First-principles data

Calculations on Cs₂BrCl (R3̄m, No. 166) with PBEsol yield a calculated band gap of 4.52 eV. Calculations on the (101̄1) face of hexagonal close-packed rhenium (slab thickness = 10.5 Å) with PW91 yield a calculated band gap of 0.00 eV. In experiments on bulk Re (P63/mmc), the band gap is 0 eV (a metal, no gap). Calculations on Pb substituting for Al (site 2 of 2) in InGaAl2O6 (R3) (1 in 8) with PBEsol yield a substitution energy of 6.87 eV. With PBE, we obtain for the (110) surface of beta1-Cu3Al (Fm-3m) (6.2 Å film) a mean distance to the nearest neighbour of 2.509 Å, a distance between the film's outermost nuclei of 4.383 Å and a shortest distance between two atoms of 2.484 Å. Calculations on the (11-20) surface of GaAlAs2 (P3m1) (12.0 Å film) with LDA yield an ionization energy of 5.30 eV. Calculations on the (112̄0) face of YAlN₂ (R3m, No. 160) (slab thickness = 3.4 Å) with PBE yield a mean distance to the nearest neighbour of 1.900 Å, a distance between the film's outermost nuclei of 1.947 Å and a shortest distance between two atoms of 1.819 Å. Calculations on the (010) surface of Na2S (Pnma) (8.6 Å film) with PBEsol yield an ionization energy of 3.99 eV. Calculations on a neutral Se vacancy (site 3 of 3) in W2SSe3 (P-1) (24-atom cell, from the pure elements) with optB88-vdW (remark: doubtful: it includes the strain energy of another functional's geometry) yield a formation energy of 2.66 eV. Calculations on In₂GaAlO₆ (P6̄m2, No. 187) with HSE06@PBE yield a calculated widest gap near the Fermi level of 3.471 eV and a calculated gap between filled and empty levels of 3.471 eV. With r²SCAN, we obtain for a neutral O vacancy (VO) (5-fold site) in barium titanium oxide (Cmm2, No. 35) ((110)-oriented, in-plane biaxial strain of +2.4%, supercell size 40 atoms) (remark: doubtful: the moment doesn't fit the electron count, so bands are partly filled on this k-mesh) a net spin moment of the cell of 1.778 μB and a largest spin moment on one atom of 0.291 μB. Calculations on the (101̄0) face of wurtzite zinc(II) sulfide (slab thickness = 6.7 Å) with WC (remark: doubtful: it includes the strain energy of another functional's geometry) yield a surface energy of 0.54 J/m². With PBEsol, we obtain for Zr₂SnGeO₈ (I4̄2m, No. 121) (remark: doubtful: the cell and its end members may not have kept one structure) an energy of mixing from Zr3GeO8 and Sn3GeO8 in the I-42m structure of 19.78 meV/atom. With PBE, we obtain for the (010) surface of GaAl3N4 (Cm) (6.3 Å film) a surface energy of 2.04 J/m². Calculations on the (101̄0) face of MgCdZnTe₃ (P6₃mc, No. 186) (slab thickness = 11.6 Å) with PBEsol yield an ionization energy of 5.33 eV. With PBE, we obtain for orthorhombic tungsten diphosphide a volume of 14.9 Å³ per atom. Experimentally, it has a volume of 14.64 Å³/atom (diffraction). Calculations on substitutional Nb on the W site (NbW) in a sheet of tungsten(IV) selenide (14.3% Nb substitution) with r²SCAN yield a work function of 5.42 eV. Calculations on the (110) face of B1 lithium hydride (slab thickness = 11.4 Å) with WC yield a calculated band gap of 2.93 eV. With PBE, we obtain for the (112̄0) face of zinc silicon nitride (R3m, No. 160) (slab thickness = 6.1 Å) an ionization energy of 5.63 eV. With PBEsol, we obtain for a neutral Sr interstitial in SrAl2Si2 (P-3m1) (30-atom cell) a largest shift of a host atom of 0.216 Å. With PBEsol, we obtain for a (001)-oriented slab of MoCo₂B₄ (thickness: approx. 12 Å) a lattice constant a of 3.007 Å, a lattice constant b of 3.031 Å, a mean distance to the nearest neighbour of 1.922 Å and a height between the outermost atoms of 10.58 Å. Calculations on the (112̄0) face of CaTiO₂Te (P3m1, No. 156) (slab thickness = 5.5 Å) with PBE yield an electron affinity of 3.53 eV. With PBE+D3, we obtain for Al₃GaP₄ (Cm, No. 8) a calculated widest gap near the Fermi level of 1.665 eV and a calculated gap between filled and empty levels of 1.665 eV. With PBE, we obtain for the (101̄0) face of TaNb₂N₃ (P6̄2m, No. 189) (slab thickness = 13.4 Å) a mean distance to the nearest neighbour of 2.147 Å, a distance between the film's outermost nuclei of 11.92 Å and a shortest distance between two atoms of 2.009 Å. Calculations on the (110) face of cubic mercuric telluride (F4̄3m, No. 216) (slab thickness = 6.9 Å) with PBEsol yield an ionization energy of 4.89 eV. In experiments on HgTe (F-43m), the ionisation energy is 5.5 eV (photoelectric threshold).